When wurtzite GaAs [P6$_{3}$mc, No. 186] is calculated with DFT-HSE06, the computed lowest direct bandgap is 1.376 eV. In experiments on GaAs (cubic, F-43m), the band gap is 1.4 eV (298 K). When the magnesium zinc telluride MgZn$_{2}$Te$_{3}$ [P3m1, No. 156] is calculated with DFT-r2SCAN, the computed lowest direct bandgap is 1.875 eV. When the rubidium silver gallium fluoride RbAgGaF$_{5}$ [Pmmm, No. 47] is calculated with r2SCAN+D4, the formation enthalpy is -2.51 eV atom⁻¹. When intermetallic CoAl$_{2}$ [Fm-3m, No. 225] is calculated with DFT (LDA), the N(E) within ~0.2 eV of E$_{F}$ is 0.605 states/eV per atom, the average v$_{F}$ is 5.828 10⁵ m/s, the G$_{VRH}$ is 55.63 GPa, the Hill-averaged Young's modulus is 146.4 GPa, the elastic modulus C$_{11}$ is 216.2 GPa and the elastic modulus C$_{12}$ is 90.56 GPa. We ran WC on NaKCd2As2 [P4mm] and found that its volume is 25.0 Å^3/atom. When chalcopyrite InLiSe$_{2}$ [I-42d, No. 122] is calculated with PET-MAD-S 1.6+D3(BJ) (machine-learned potential), the volume is 25.7 Å^3/atom. When Cu$_{2}$NaPSe$_{4}$ [I-42m, No. 121] is calculated with PET-OMAD-S (machine-learned potential), the G$_{VRH}$ is 17.00 GPa, the Hill-averaged Young's modulus is 45.89 GPa, the elastic modulus C$_{11}$ is 79.48 GPa, the elastic modulus C$_{12}$ is 51.71 GPa, the elastic modulus C$_{13}$ is 42.08 GPa and the elastic modulus C$_{33}$ is 50.88 GPa. We ran PET-OMAD-S (machine-learned potential) on SnGeS$_{4}$ [I-4, No. 82] (+4.5% (100) biaxial strain) and found that its minimum optical phonon frequency ω$_{min}$ at the Γ point (imaginary modes negative) is 64.65 cm^-1. When VPd2Ag [P4/mmm] is calculated with DFT-PBEsol (remark: without LO-TO splitting), the highest-frequency Γ mode without LO–TO splitting is 276 cm^-1. We ran DFT-r2SCAN on ZrHfN2 [Pmmn] and found that its crystal density is 10.49 g cm⁻³, its average nearest-neighbor distance ⟨d$_{NN}$⟩ is 2.241 Å, its cell parameter a is 3.210 Å, its unit cell dimension b is 4.549 Å, its lattice parameter c is 6.456 Å and its average nearest-neighbor distance at the 6-coordinate Hf site is 2.248 Å. When LiK2BiI6 [R3] is calculated with DFT-PBEsol, the minimum optical phonon frequency ω$_{min}$ at the Γ point (imaginary modes negative) is 25.67 cm^-1, the orientationally averaged electronic relative permittivity ε$_{r}$,∞ is 4.788, the directionally averaged long-wavelength refractive index is 2.188 and the extraordinary minus ordinary refractive index is 0.064. We ran WC on the magnesium aluminum gallium oxide MgAlGaO$_{4}$ [Cmc2$_{1}$, No. 36] (remark: doubtful: it includes the strain energy of another functional's geometry) and found that its formation enthalpy is -2.59 eV atom⁻¹. When BaSrPdGa [R3m] (at 2 GPa) is calculated with DFT-HSE06, the minimum optical phonon frequency ω$_{min}$ at the Γ point (imaginary modes negative) is 55.25 cm^-1. When HgCd3S3Se [R3m] is calculated with PBEsol+D3(BJ) (remark: doubtful: the gap is so narrow that the bands may be inverted), the electron effective mass is 0.04 m_0. We ran DFT-HSE06 on the cesium lithium platinum fluoride CsLiPtF$_{6}$ [P312, No. 149] and found that its formation enthalpy is -2.26 eV atom⁻¹. We ran DFT-r2SCAN on Cu2MgSiS3Te [Cm] and found that its formation enthalpy is -0.70 eV atom⁻¹. We ran MACE-MPA-0 (machine-learned potential) on the zirconium scandium gallium carbide Zr$_{6}$ScGa$_{2}$C$_{3}$ [C2/m, No. 12] and found that its formation enthalpy is -0.63 eV atom⁻¹. When L12 GaFe$_{3}$ (+1% (001) biaxial strain) is calculated with DFT-r2SCAN, the minimum optical phonon frequency ω$_{min}$ at the Γ point (imaginary modes negative) is 196.8 cm^-1. We ran DD-r2SCANH on the zinc tin oxide ZnSnO$_{3}$ [Amm2, No. 38] and found that its computed lowest direct bandgap is 3.531 eV. Experiment gives ZnSnO3 (R-3) an optical gap of 3.7 eV (at an unstated temperature, by optical absorption). When the strontium gold copper silicide SrAuCuSi$_{2}$ [I-4m2, No. 119] (+1.6% [001] uniaxial strain, lateral dimensions fixed) is calculated with DFT (LDA), the computed band gap is 0.00 eV. We ran DFT-r2SCAN on the ruthenium platinum oxide RuPtO$_{4}$ [Cmmm, No. 65] (-1.2% (001) biaxial strain) and found that its volume is 10.5 Å^3/atom. We ran AM05 on intermetallic HfPtPdAg [I-4m2, No. 119] and found that its formation enthalpy is -0.71 eV atom⁻¹. We ran DFT-HSE06 on the scandium sulfide Sc$_{2}$S [P4/nmm, No. 129] and found that its minimum optical phonon frequency ω$_{min}$ at the Γ point (imaginary modes negative) is 121.1 cm^-1. We ran TASK on Bi$_{3}$S$_{3}$O$_{2}$ [I4/mmm, No. 139] and found that its computed band gap is 0.96 eV.